With r2SCAN, we obtain for the VCoSi (110) surface [F4̄3m] (7.6 Å film) an average distance from each atom to its closest neighbor of 2.252 angstrom, a z_max − z_min of the slab's atomic positions of 5.641 angstrom and a separation of the closest pair of atoms of 2.231 angstrom.
With r2SCAN, we obtain for BaS [P6₃/mmc] an atomic volume of 33.2 Å3/atom. In experiments on BaS (Fm-3m), the volume is 32.58 Å³/atom (diffraction).
With MACE-MPA-0 (machine-learned potential), we obtain for neutral Hᵢ in Sc₂PbSnO₆ [R3] (30-atom cell, from the pure elements) a formation enthalpy of 0.13 eV.
With AM05, we obtain for RbNa3F4 [Pm-3m] a bulk modulus B of 39 GPa.